DFT results

KSi3As3 (Pbam) by G0W0 with spin-orbit coupling → theoretical band gap 2.4 eV
CaGe(BO3)2 (R-3) by DFT (r2SCAN) → magnetic moment 0.0 μB/atom
Cs5RbPtTe2 (Pnma), (110) face by r2SCAN+rVV10 → surface energy 0.3 J/m2
Mn3Nb7O14 (Cmcm), (001) surface by DFT (r2SCAN) → work function 3.2 eV
Nd6O7Se2 (P-3m1) by DFT (r2SCAN) → shear modulus 53 GPa, Young's modulus 139 GPa
CaBPO5 (P3121) by DFT (r2SCAN) → volume 11 Å³/atom [experiment: volume 10.65 Å³/atom (diffraction)]
RbBaZnIO6 (F-43m) by DFT (r2SCAN) → bulk modulus 116 GPa
Ti2Be3Ga (P63/mmc) by DFT (r2SCAN) → formation energy -0.3 eV/atom
Cs11Sb3O13 (Pm) by DFT (r2SCAN) → magnetic moment 0.0 μB/atom
LT-TiPtGe by DFT (r2SCAN) → density 9.97 g/cm³, energy above competing phases -234 meV/atom, cohesive energy 5.71 eV/atom
ScAsO3 (R-3) by r2SCAN+rVV10 → magnetic moment 0.0 μB/atom
Y2Ni2O7 (Fd-3m), (331) face, spin-unpolarized by r2SCAN+U+rVV10 (remark: may be polar) → surface energy 1.8 J/m2